Simulation summary

[PBEsol] Ge₃Si₈C in No. 8, under uniaxial strain of -4.5% in the [100] direction, other dimensions fixed: density of states N(E) averaged over approximately EF ± 0.4 eV = 0.099 states/eV per atom, E_strain = 12.59 meV atom⁻¹, uniaxial stress σ (positive in tension) = -4.564 GPa
[PBE+rVV10L] TlSrHg₂ in No. 225: average volume per atom = 28.1 Å³/atom
[GW (G₀W₀@PBE)] ordered Sc₀.₅Al₀.₅N in No. 123, biaxially strained by +2% in the (001) plane, cell otherwise fixed: calculated band gap = 1.82 eV
[PBEsol] TiWRuAl2 in I4mm, +2% uniaxial strain along [100] (remark: doubtful): E_strain = 1.734 meV atom⁻¹
[PBEsol] Cd2Ru2O7 in Fd-3m: ρ = 6.980 g/cm³, mean nearest-neighbor separation = 1.987 Å, unit-cell parameter a = 10.09 Å, average nearest-neighbor distance at the 6-coordinate Ru site = 1.914 Å
[PBEsol] B₆N₅P in No. 146, under biaxial strain of -1.2% in the (0001) plane: strain along the (0001) plane normal = 0.203 %
[PBE] PdCr₂C₂ in No. 71: net magnetization = 0.00 μB per atom
[PBEsol] ordered Mg₀.₁₂₅Zn₀.₈₇₅O in No. 6: heat of formation = -1.64 eV per atom
[PBEsol] Zr₂TaNbSi₄ in No. 10: density of states N(E) averaged over approximately EF ± 0.2 eV = 0.584 states/eV per atom
[PBEsol] TiVSi₂ in No. 71, +2% uniaxial deformation along [001]: average volume per atom = 13.4 Å³/atom
[HSE06@PBE] rock salt CaSe in No. 225: calculated minimum direct band gap = 4.122 eV [experiment: smallest direct gap = 4.9 eV]
[PBE] AgNaHI in No. 99: heat of formation = -0.07 eV per atom
[PET-OMat-S (machine-learned potential)] VAl in P-6m2 (remark: without LO-TO splitting): highest optical phonon frequency at Γ = 356 cm⁻¹
[PBE] Ba2CrMnO6 in P-3m1: net magnetization = 0.38 μB per atom
[PBEsol] Sb₂GaP₂As in No. 156 (remark: doubtful: it relaxed to a cell whose proportions differ from the given one's by over 8%): average volume per atom = 27.9 Å³/atom
[LDA] L12 Cu₃Ag in No. 221, under biaxial strain of -1% in the (001) plane (remark: doubtful): average electron speed at the Fermi level = 8.482 10⁵ m/s
[PET-OMat-S (machine-learned potential)] NiCu2Al in Cmmm: bulk elastic modulus = 142 GPa
[PBEsol] ZrSi₃O₈ in No. 65: direction-averaged hole mass mh (harmonic mean) = 1.660 mₑ
[PBEsol] ordered Sn₀.₅Ge₀.₅O₂ in No. 109 (remark: doubtful): static dielectric constant κ = 16.4
[r²SCAN] Nb2CSi in Pmmn, at 3 GPa: density of states N(E) averaged over approximately EF ± 0.2 eV = 0.540 states/eV per atom
[PBE] Fe₂Pt₃PdNi₂ in No. 25: net magnetization = 1.15 μB per atom
[GFN1-xTB (tight binding)] GeCSi₆ in No. 146, under biaxial strain of -3% in the (0001) plane: density of states N(E) averaged over approximately EF ± 0.2 eV = 0.268 states/eV per atom, E_strain = 13.79 meV atom⁻¹, direction-averaged in-plane stress σip (positive for tension) = -4.077 GPa
[PET-OMat-S (machine-learned potential)] Ta₂NbGe₃Si₃ in No. 5: average volume per atom = 15.6 Å³/atom
[PET-MAD-S 1.6 (machine-learned potential)] WMoO6 in P21: modulus of rigidity (Hill average) = 42.28 GPa, VRH-averaged elastic modulus E = 105.4 GPa, Poisson's ratio (Voigt–Reuss–Hill average) = 0.246, longitudinal acoustic velocity (polycrystalline average) = 4.696 km/s, S-wave velocity of the polycrystalline material = 2.724 km/s, elastic-constant Debye temperature TD = 376.2 K
[LDA] LaNbO₄ in No. 115: average volume per atom = 12.2 Å³/atom [experiment: LaNbO4 (C2/c): volume = 13.85 Å³/atom (diffraction)]
[PBE] NbAs₂ in No. 12: heat of formation = -0.54 eV per atom
[PBEsol] AuAg2CuIn in R3m, at 6 GPa: average volume per atom = 16.1 Å³/atom
[HSE06@PBE] monoclinic HfO₂ in No. 14: calculated band gap = 5.89 eV [experiment: band gap = 5.8 eV (monoclinic)]
[r²SCAN] VO₂ in No. 139, biaxially strained by +1% in the (100) plane, cell otherwise fixed: net magnetization = 0.33 μB per atom
[PBE+U] Gd₂Tl₂SbBi₃ in No. 191: average volume per atom = 31.8 Å³/atom
[rVV10] ordered Hf₀.₅Ti₀.₅O₂ in No. 166: conduction-band effective mass = 1.02 mₑ
[PBE] ordered In₀.₇₅Al₀.₂₅Sb in No. 6, -1% uniaxial deformation along [100]: unit-cell parameter a = 7.899 Å, unit-cell edge length b = 4.625 Å, unit cell dimension c = 15.20 Å, ρ = 5.135 g/cm³, mean nearest-neighbor separation = 2.790 Å, minimum distance from Al to its nearest neighbors = 2.705 Å